DFT results

cadmium zinc telluride CdZn4Te5 (I-4m2); DFT (r2SCAN); hole eff. mass (directional harmonic avg.): 0.223 m₀
lanthanum silver titanium oxide LaAgTi2O6 (P4/mmm), +1.2% (001) biaxial strain; PBEsol+U (remark: doubtful); CBM effective mass: 0.71 m₀
mercury magnesium sulfide HgMgS2 (P3m1), -1% axial strain in the [0001] direction; SevenNet-l3i5 (machine-learned potential); atomic volume: 25 Å³/atom
magnesium zinc oxide Mg6ZnO7 (R-3m); DFT (PBE); enthalpy of formation: -2.5 eV per atom
lutetium phosphate (LuPO4) (P6222); DFT (PBEsol); enthalpy of formation: -3.0 eV per atom; vs experiment: LuPO4 (I41/amd): formation enthalpy = -1956 kJ/mol (powder, 298.15 K, oxide-melt solution calorimetry)
cobalt thallium selenide Co2TlSe2 (I4/mmm); DFT (PBEsol); magnetic moment per atom: 0.3 μB/atom
GaIn2 (P-3m1); DFT (r2SCAN); atomic volume: 24 Å³/atom
Sc2Se2Te (R-3m); rev-vdW-DF2; CBM effective mass: 0.68 m₀